DFT (PBE) predicts that rhombohedral HfN$_{5}$Nb$_{2}$Zr$_{2}$ (R3m) (-1% uniaxial strain along [0001]) has a calculated bandgap energy of 0.00 eV.

HSEsol gives a two-dimensional structure of zirconium disulfide (ZrS$_{2}$) a conduction band minimum below the vacuum level of 5.10 eV.

PBE+D3(BJ) predicts that ZrSn3S7Se (P3m1) has an orientationally averaged effective hole mass (harmonic average) of 0.306 m₀.

DFT (PBEsol) predicts that cubic OsTeTi (F-43m) has an electron effective mass of 0.20 m₀.

DFT (PBE) gives cubic Mg$_{7}$Mn (Fm-3m) (remark: not the ground state) a theoretical density of 2.178 g/cm3, an average nearest-neighbor distance of 3.119 Å, a unit-cell parameter a of 8.821 Å and a Mn-site bond length averaged over the 12 nearest neighbours of 3.119 Å.

PBE0 predicts that hexagonal C$_{2}$GeTi (P6$_{3}$mc) (+1.6% biaxial strain in the (0001) plane) has a calculated bandgap energy of 2.87 eV.

DFT (PBE) gives cubic Fe$_{7}$Hf$_{6}$Li$_{16}$ (Fm-3m) a net spin moment of 0.48 μ_B/atom.

MACE-MPA-0 (machine-learned potential) predicts that rutile MoO2 (P42/mnm) (-1% uniaxial strain along [110]) has an E$_{strain}$ of 1.135 meV per atom and a uniaxial stress (tension positive) of -2.980 GPa.

DFT (PBE) gives CrNbO4 (Imm2) a net spin moment of 0.50 μ_B/atom.

PW91 predicts that monoclinic GeNiPt$_{3}$Si$_{3}$ (Pm) has an average DOS within approximately ±0.2 eV of the Fermi level of 0.296 states/eV per atom.

r2SCAN meta-GGA predicts that M-YTaO4 (C2/c) (remark: doubtful: it includes the strain energy of another functional's geometry) has a ΔE relative to C2/m of -93.81 meV per atom.

r2SCAN meta-GGA gives dyscrasite (Ag$_{3}$Sb) (Pmm2) (+2% biaxial strain in the (100) plane) an average DOS within approximately ±0.2 eV of the Fermi level of 0.319 states/eV per atom and an avg. in-plane stress (+ = tension) of 1.922 GPa.

PBE0 predicts that ScIn2AlO6 (R3) has a calculated bandgap energy of 5.00 eV.

DFT (PBE) gives Ag5CuSn2 (Pmm2) (+2.25% shear strain between [010] and [100]) an average DOS within approximately ±0.2 eV of the Fermi level of 0.289 states/eV per atom, an E$_{strain}$ of 0.776 meV per atom and a τ of 0.592 GPa.

PET-OMAD-S (machine-learned potential) predicts that zinc-blende SiGe (F-43m) (-1% uniaxial strain along [111]) (remark: without LO-TO splitting) has a top zone-centre optical mode of 406 1/cm. When Si0.5Ge0.5 (diamond-type random alloy, Fd-3m) is measured, the highest zone-centre phonon is 490 cm⁻¹ (film, 300 K, Raman scattering).

rev-vdW-DF2 gives trigonal CuGe$_{2}$O$_{5}$Sn (P3m1) a volume per atom of 14.8 Å³ per atom.

SevenNet-0 (machine-learned potential) gives Sc3AlO6 (R3) a bulk modulus K of 181 GPa.

PET-OMat-S (machine-learned potential) gives CaF2-type cobalt disilicide (-1% biaxial strain in the (001) plane) a volume per atom of 12.7 Å³ per atom. Experiment gives unstrained CoSi2 (Fm-3m) a volume of 12.87 Å³/atom (diffraction).

PET-OMat-S (machine-learned potential) gives In5GaN6 (P3m1) (+3% biaxial strain in the (0001) plane) an E$_{strain}$ of 19.59 meV per atom and an avg. in-plane stress (+ = tension) of 6.446 GPa.

DFT (PBE) gives Fe3Co3Ga2C (P4mm) (-0.5% biaxial strain in the (001) plane) a volume per atom of 11.3 Å³ per atom.

rev-vdW-DF2 predicts that trigonal As$_{4}$Cl$_{4}$P$_{2}$Pb$_{3}$ (P3m1) has a volume per atom of 26.7 Å³ per atom.

DFT (PBE) predicts that trigonal Hf$_{2}$N$_{3}$V (P-3m1) (remark: doubtful) has a theoretical density of 11.55 g/cm3, an average nearest-neighbor distance of 2.191 Å, a unit-cell parameter a of 3.157 Å, a c lattice constant of 7.497 Å and a V-site bond length averaged over the 6 nearest neighbours of 2.157 Å.

DFT (PBE) predicts that orthorhombic Ge$_{2}$NiZr (Pmc2$_{1}$) (remark: doubtful: it includes the strain energy of another functional's geometry) has an E$_{f}$ of -0.34 eV atom⁻¹.

PBE+D3(BJ) predicts that hexagonal Au$_{2}$Ba (P6/mmm) has a volume per atom of 27.3 Å³ per atom. As measured, it has a volume of 27.44 Å³/atom (diffraction).